Computed values

r2SCAN+rVV10 gives Ba4SnSiO8 (Pm) a mean atomic volume of 18.1 Å³/atom. LCBOP (force field) predicts that diamond (C) (-1.2% uniaxial strain along [111]) has a mean atomic volume of 5.6 Å³/atom. In the lab, unstrained C (Fd-3m) shows a volume of 5.67 Å³/atom (323 K, diffraction). r2SCAN meta-GGA gives monoclinic BiCd2MgClI2 (No. 6) a mean atomic volume of 39.2 Å³/atom. PET-OMat-S (machine-learned potential) predicts that tetragonal Rh3TiSc2 (No. 123) has a mean atomic volume of 16.3 Å³/atom. r2SCAN meta-GGA predicts that orthorhombic Pt10PrLa (No. 71) has a mean atomic volume of 18.6 Å³/atom. r2SCAN meta-GGA predicts that monoclinic NbCa5O6 (No. 12) (+2.4% uniaxial strain along [100]) has a mean atomic volume of 13.2 Å³/atom. rev-vdW-DF2 predicts that kotulskite (PdTe) (P63/mmc) (-0.5% biaxial strain in the (0001) plane) has a mean atomic volume of 22.3 Å³/atom. When unstrained PdTe (P63/mmc) is measured, the volume is 21.17 Å³/atom (diffraction). HSE12s gives triclinic Pb2Hg3Cs2S8 (No. 2) a mean atomic volume of 32.0 Å³/atom. GAM gives hexagonal ZnCsAs (No. 194) a mean atomic volume of 34.1 Å³/atom. HSE06 hybrid DFT gives orthorhombic AgLiS (No. 67) a mean atomic volume of 19.3 Å³/atom. HSE06 hybrid DFT gives tetragonal ordered MnAl0.5In0.5 (No. 123) a mean atomic volume of 18.2 Å³/atom. HSE06 hybrid DFT predicts that tetragonal SnIn2ZnP4 (No. 121) has a mean atomic volume of 24.2 Å³/atom. PET-OMAD-S+D3(BJ) (machine-learned potential) predicts that rhombohedral ordered In0.75Ga0.25Se (No. 160) has a mean atomic volume of 26.2 Å³/atom. DFT (PBEsol) gives tetragonal HfMgN2 (No. 141) a mean atomic volume of 11.0 Å³/atom. MACE-MPA-0 (machine-learned potential) predicts that orthorhombic Sn3NiSr (No. 42) has a mean atomic volume of 25.3 Å³/atom. When Sn3NiSr (I4mm) is measured, the volume is 24.44 Å³/atom (diffraction). DFT (PBEsol) predicts that Hf2ZrGa3Al6 (Fmmm) (at 4 GPa) has a mean atomic volume of 16.4 Å³/atom. r2SCAN meta-GGA predicts that orthorhombic AuNb (No. 51) has a mean atomic volume of 17.3 Å³/atom. PET-MAD-S 1.6 (machine-learned potential) predicts that rhombohedral Al4C3 (+2% uniaxial strain along [11-20]) has a mean atomic volume of 11.7 Å³/atom. In experiments on unstrained Al4C3 (R-3m), the volume is 11.42 Å³/atom (diffraction). vdW-DF3-opt1 gives tetragonal SiS2 (No. 136) a mean atomic volume of 17.5 Å³/atom. Measurements on SiS2 (I-42d) find a volume of 21.34 Å³/atom (diffraction). DFT (PBEsol) gives hexagonal PbTe (No. 194) a mean atomic volume of 34.0 Å³/atom. When PbTe (Fm-3m) is measured, the volume is 33.90 Å³/atom (diffraction). GAM predicts that tetragonal BiYLa (No. 129) has a mean atomic volume of 34.4 Å³/atom. DFT-LDA gives tetragonal Al2InYN4 (No. 82) a mean atomic volume of 12.9 Å³/atom. MS-PBEl predicts that tetragonal Ga2CdTi (No. 123) has a mean atomic volume of 16.7 Å³/atom. PET-OMat-S (machine-learned potential) predicts that rhombohedral Cu2AuNi (No. 160) has a mean atomic volume of 13.3 Å³/atom. r2SCAN meta-GGA predicts that hexagonal Ti3N (No. 182) has a mean atomic volume of 13.8 Å³/atom. MACE-MPA-0 (machine-learned potential) predicts that tetragonal Ni2FeY3 (No. 123) has a mean atomic volume of 19.6 Å³/atom. r2SCAN meta-GGA predicts that orthorhombic In5Sb3Te3 (No. 25) has a mean atomic volume of 36.7 Å³/atom. DFT (PBEsol) predicts that half-Heusler TiIrAs (F-43m) has a mean atomic volume of 16.9 Å³/atom. r2SCAN+rVV10 gives cubic Cu (No. 225) a mean atomic volume of 11.3 Å³/atom. In experiments on it, the volume is 11.81 Å³/atom (diffraction). r2SCAN meta-GGA predicts that tetragonal Be2BaAs2 (No. 139) has a mean atomic volume of 19.8 Å³/atom. PET-MAD-S 1.6 (machine-learned potential) predicts that hexagonal InCuY (No. 189) has a mean atomic volume of 21.0 Å³/atom. r2SCAN+rVV10 gives Mg2NiCu (P4/mmm) a mean atomic volume of 14.3 Å³/atom.